According to HSE06, Sr2HFCl2 (P-4m2) has an electron effective mass m* of 0.50 m₀.
According to OFR2, Cs2SrH4 (I4/mmm) has a computed band gap E_g of 3.0 eV.
According to PET-OMat-S (machine-learned potential), NiIr3Co4 (C222) has a compression modulus of 188 GPa.
According to r2SCAN, Cs3AuCl2 (I4/mmm) has an electron effective mass m* of 0.47 m₀.
At the r2SCAN level, CaYS2 (P4/mmm) shows a formation energy from the elements of -2.4 eV/atom.
According to HSE06, W3Ru (Immm) has a lowest Γ-point phonon frequency excluding acoustic modes (imaginary reported as negative) of 109.5 cm⁻¹.
In the lab, AgGaTe2 (I-42d) shows a volume of 29.51 Å³/atom (diffraction). At the HSE06 level, chalcopyrite AgGaTe2 shows a volume per atom of 31 Å^3/atom.
At the HSE06 level, α-Mg2C3 (-2.4% equibiaxial strain in (001)) shows a computed band gap E_g of 2.8 eV.